Simulation summary

* orthorhombic palladium disulfide: r2SCAN+rVV10 a-axis length 5.478 angstrom, cell parameter along the b axis 5.560 angstrom, unit cell dimension c 7.511 angstrom, mass density 4.952 g cm⁻³, mean nearest-neighbour (NN) spacing 2.164 angstrom, average layer spacing d_avg 3.755 angstrom [lab value: a = 5.46, b = 5.541, c = 7.531 Å (powder, on the paper's own axes), density 4.71 g/cm³ (orthorhombic)]
* Ni2GeSi (P21/m): PET-OMat-S (machine-learned potential) bulk modulus B 146 GPa
* Al2In3GaN6 (Cm, no. 8): HSE06@PBE computed E_g 2.2 eV
* hexagonal Na3Bi (P63/mmc), (0001) surface, 4.8 Å film: GGA-PBEsol computed E_g 0.2 eV [lab value: Na3Bi (P63/mmc): band gap 0.36 eV (film, 1 layer, 5 K, scanning tunnelling spectroscopy)]
* double perovskite strontium magnesium tungstate (I4/m, no. 87), (100) slab, 8.2 Å slab: r²SCAN E_vac − E_VBM 5.5 eV
* PdNiSi2 (Pmn21, no. 31), (100) slab, 6.8 Å slab: GGA-PBEsol workfunction 4.7 eV
* eta2-AlCu, (100) slab, 10.9 Å slab: r²SCAN (remark: doubtful) density of electronic states g(E) within roughly 0.2 eV on either side of the Fermi level 0.343 states/eV per atom
* MgCdZnTe3 (P3m1, no. 156), (11-20) slab, 9.1 Å slab: WC E_vac − E_VBM 5.5 eV
* Ca3Ag3AsP2 (P3, no. 143), neutral V_Ca, relative to the pure elements, supercell of 27 atoms: GGA-PBE (remark: doubtful: it includes the strain energy of another functional's geometry) formation energy E_f 3.5 eV
* SnGeO4 (I41md), (110) surface, 4.7 Å film: GGA-PBE electron affinity (EA) 6.2 eV
* vulcanite copper monotelluride, 2D form, 1-layer-thick film: DFT-LDA workfunction 4.8 eV
* NbSe2Br2 (P-1, no. 2), 2D form, 2-layer-thick film: PET-OMat-S+D3(BJ) (machine-learned potential) cleavage energy E_cl 0.3 J m-2
* beta-lead(II) oxide (Pbcm, no. 57), 2D form, 1-layer-thick film: r2SCAN+D3(BJ) mean nearest-neighbour (NN) spacing 2.223 angstrom, vertical height h between the lowest and highest atoms 2.727 angstrom, a-axis length 4.712 angstrom, cell parameter along the b axis 5.584 angstrom
* silicon disulfide, Cl_S in a sheet, substituted fraction x = 1/24: r2SCAN+D3(BJ) workfunction 3.7 eV
* ordered Ta0.5Nb0.5C (P4/mmm, no. 123), neutral V_Nb, periodic cell with 32 atoms: DFT-LDA mean outward NN displacement Δr around the defect 0.009 angstrom, greatest distance moved by any host atom 0.065 angstrom
* Al3P2As (C222, no. 21): HSE computed max. energy gap near E_F 2.037 eV, computed energy separation between the highest filled and lowest empty states 2.037 eV
* WTiSe4, 2D form: WC formation energy per atom -0.7 eV atom⁻¹
* FePdAs2Se2 (P21, no. 4): MACE-MPA-0 (machine-learned potential) polycrystalline shear modulus in the Voigt-Reuss-Hill approximation 58.85 GPa, modulus of elasticity (Hill average) 148.6 GPa, Poisson's ratio (Voigt–Reuss–Hill average) 0.263, polycrystalline longitudinal sound velocity 4.964 km s⁻¹, polycrystalline transverse sound velocity 2.817 km s⁻¹, Debye temperature derived from elastic moduli 358.9 K
* B2NP (R3m, no. 160): GGA-PBE formation energy per atom -0.3 eV atom⁻¹
* BiSb3S2Te4 (Cm, no. 8), neutral V_Sb (site 2 of 3), relative to the pure elements, supercell of 30 atoms: PET-OMat-S+D3(BJ) (machine-learned potential) formation energy E_f 1.9 eV
* cuprite cuprous oxide: GGA-PBEsol a-axis length 4.224 angstrom, mass density 6.306 g cm⁻³, mean nearest-neighbour (NN) spacing 1.829 angstrom, minimum interatomic distance 1.829 angstrom [lab value: a = 4.267 Å, density 6 g/cm³ (cubic, 298 K)]
* AgCu2Sn (Pmn21, no. 31), (100) slab, 4.4 Å slab: PET-OMAD-S (machine-learned potential) surface energy 0.9 J m-2
* ZrTiSeSO4, 2D form: DFT-LDA (remark: doubtful) E_vac − E_VBM 5.9 eV
* tetragonal CsAuBr3, (100) slab, 15.9 Å slab: GGA-PBE electron affinity (EA) 5.1 eV